delafossite CuGaO2 (R-3m), +1.2% uniaxial strain along [0001] / MS2 / electron effective mass m* 0.46 mₑ
AsBaCu (P-6m2, No. 187) / SevenNet-0 (machine-learned potential) / C44 17.34 GPa / Poisson's ratio (Voigt–Reuss–Hill average) 0.306 / polycrystalline longitudinal elastic wave velocity vl 3.630 km/s / polycrystalline transverse sound velocity 1.919 km/s / Debye temperature ΘD from the average sound velocity 216.0 K
AlBP2 (P-4m2, No. 115) / PET-OMat-S (machine-learned potential) / mean atomic volume 16 A^3/atom
CaNi2Si2 (I4/mmm, No. 139), at the lattice parameters of LaNi2Si2 / DFT-PBEsol / density of states within about 0.2 eV of the Fermi energy 0.593 states/eV per atom / ħω_p (directional average) 5.405 eV / in-plane Drude plasma frequency 5.388 eV / free-carrier plasma energy in the c direction 5.438 eV / orientation-averaged ρλ product 9.617 10⁻¹⁶ Ω m² / basal-plane ρλ 9.102 10⁻¹⁶ Ω m²
AgAl2Cu (Pmm2, No. 25) / DFT-PBEsol / mean atomic volume 15 A^3/atom
Ca4OS3 (Pm-3m, No. 221) / DFT-PBEsol / enthalpy of formation -2.3 eV per atom
MgO2Zn (I41/amd, No. 141) / mBJ / theoretical band gap 3.7 eV [measured: Mg0.5Zn0.5O (alloy): band gap = 4.5 eV (film)]
matlockite-type SrFBr (P4/nmm) / PET-OMAD-S (machine-learned potential) / Hill shear modulus 22.66 GPa / Young's modulus E in the Hill approximation 57.79 GPa / C11 82.96 GPa / C12 27.79 GPa / C13 33.29 GPa / C33 45.67 GPa [measured: C11 = 88.7 GPa, C13 = 35 GPa, C33 = 53.3 GPa]
SrS (Fm-3m), on the lattice of BaS / optB88-vdW (remark: doubtful) / electron effective mass m* 0.26 mₑ
orthorhombic iron(II) disulfide, +1.5% [001] uniaxial strain / DFT-PBEsol / theoretical band gap 0.9 eV
rock-salt niobium monocarbide (Fm-3m, No. 225), +2.4% [110] uniaxial strain / DFT-r2SCAN / lowest optical phonon frequency at Γ (imaginary shown as negative) 480.7 1/cm
C2HfNb (P4/mmm, No. 123) / optB86b-vdW / density of states within about 0.2 eV of the Fermi energy 0.307 states/eV per atom / Fermi-surface average of vF 6.897 10⁵ m/s
CdHgTe2 (R3m, No. 160) / DFT-PBEsol (remark: doubtful) / average linear CTE at 300 K 5.579 ppm/K
AlBN2 (Cm, No. 8), +0.5% equibiaxial strain in (001) / rev-vdW-DF2 / cell length a 5.702 Å / unit cell dimension b 2.736 Å / c lattice constant 4.845 Å / calculated density 2.978 g/cm^3 / ⟨dNN⟩ 1.594 Å / shortest Al–neighbor distance in the first coordination shell 1.855 Å
fcc Ir (Fm-3m), at 5 GPa / GFN1-xTB (tight binding) / mean atomic volume 15 A^3/atom [measured: Ir (Fm-3m) at ambient pressure: volume = 14.15 Å³/atom (diffraction)]
CHfW (P3m1, No. 156) / SevenNet-0 (machine-learned potential) / lowest optical phonon frequency at Γ (imaginary shown as negative) 110.0 1/cm